Ti-Rh-Ni compound Ti6RhNi in Pm-3
functional: LDA
cell volume per atom: 14.4 Å^3/atom

wurtzite GaN in P63mc, +1.5% shear strain between [0001] and [1-100]
functional: PBEsol
remark: without LO-TO splitting
highest optical phonon frequency at Γ: 677 1/cm
expt.: unstrained GaN (P63mc): highest zone-centre phonon = 692 cm⁻¹ (300 K, inelastic x-ray scattering)

ZrTaW2Ge2 in P4mm, on the lattice of ZrTaV2Ge2
functional: PET-OMat-S (machine-learned potential)
wavenumber of the lowest-lying optical phonon at the Brillouin zone centre (negative if imaginary): 91.43 1/cm

Sc2GaN3 (scandium gallium nitride) in I4/mmm, -1% biaxial strain in the (001) plane
functional: PBEsol
strain energy: 2.713 meV per atom
average in-plane normal stress (+ tensile, − compressive): -4.177 GPa

SnSTe in I212121
functional: PBEsol
remark: without LO-TO splitting
highest optical phonon frequency at Γ: 313 1/cm

ordered In2Se2.5S0.5 in Cm
functional: r²SCAN+D3(BJ)
density ρ: 5.778 g cm⁻³
avg. NN distance r_NN: 2.609 Å
lattice parameter a: 18.92 Å
cell parameter along the b axis: 3.907 Å
cell parameter along the c axis: 6.927 Å
angle β between the conventional lattice vectors a and c: 96.06 degrees

La3GaO in Pm-3m, on the lattice of La3AlO
functional: LDA
density of states within about 0.2 eV of the Fermi energy: 0.619 states/eV per atom

Ag2PtF6 (silver platinum fluoride) in R-3, +0.75% shear strain between [1-100] and [0001]
functional: PBEsol
static relative permittivity: 7.3

Zn5MgS4Se2 in P3m1
functional: LDA
remark: doubtful: it includes the strain energy of another functional's geometry
formation energy from the elements: -0.88 eV/atom

ordered Mo0.5W0.5Te2 in P-6m2, 1 + 1 superlattice
functional: rMGGAC
remark: doubtful
harmonic mean of the directional hole effective masses: 1.229 m0

ordered LaCo2Sb1.5As0.5 in Amm2
functional: PBEsol
formation energy from the elements: -0.58 eV/atom

Zr-Ti-Al-In compound ZrTi2AlIn2 in I4/mmm
functional: r²SCAN+SOC
cell volume per atom: 19.0 Å^3/atom

Sc3CuO6 (scandium copper oxide) in P-1
functional: HSE06
calculated smallest valence-to-conduction band gap at the same k-point: 2.403 eV

CdK2SiTe4 in I-42m, +1.2% shear strain between [110] and [001]
functional: r2SCAN
calculated smallest valence-to-conduction band gap at the same k-point: 1.447 eV

Au-Ag compound AuAg3 in Pmm2
functional: PET-MAD-S 1.6 (machine-learned potential)
cell volume per atom: 17.6 Å^3/atom

Zr-In-Al compound Zr3In3Al2 in P-62m
functional: r²SCAN+SOC
cell volume per atom: 21.0 Å^3/atom